First-principles data

At the HSE06 level, zinc blende GeC (space group #216) shows a volume of 11.9 Å³ per atom. According to r2SCANh, Pb15PtZr4Ti12O48 (space group #8) has a volume of 13.4 Å³ per atom. In experiments on PrVO3 (Pm-3m), the volume is 11.77 Å³/atom (diffraction). At the r2SCAN+U level, orthorhombic PrVO3 shows a volume of 12.1 Å³ per atom. At the r2SCAN level, NH4Cd2F5 (space group #62) shows a volume of 10.2 Å³ per atom. At the r2SCAN level, CeNb3O9 (space group #51) shows a volume of 13.8 Å³ per atom. When NiV2O6 (P-1) is measured, the volume is 10.88 Å³/atom (diffraction). According to r2SCAN+U+rVV10, NiV2O6 (space group #15) has a volume of 11.8 Å³ per atom. At the r2SCAN level, RuPtZn6 (space group #225) shows a volume of 13.7 Å³ per atom. At the r2SCAN+rVV10 level, CsHf3ZrN5 (space group #6) shows a volume of 18.2 Å³ per atom. At the r2SCAN level, TaW2Pt (space group #129) shows a volume of 16.3 Å³ per atom. At the r2SCAN level, K3Yb(OH)6 (space group #15) shows a volume of 12.3 Å³ per atom. At the HSE06 level, La10Bi8O27 (space group P1) shows a volume of 18.2 Å³ per atom. At the r2SCAN level, Ni2Cu7Be8Pb (space group #129) shows a volume of 10.8 Å³ per atom. At the r2SCAN level, Zr4SiN2 (space group #63) shows a volume of 15.4 Å³ per atom. According to r2SCAN, Y2NiN (space group #63) has a volume of 17.2 Å³ per atom. At the r2SCANh level, Ag32Pt(SO4)8Te7 (space group #146) shows a volume of 16.6 Å³ per atom. At the r2SCAN+rVV10 level, Ba2RhZn (space group #194) shows a volume of 35.0 Å³ per atom.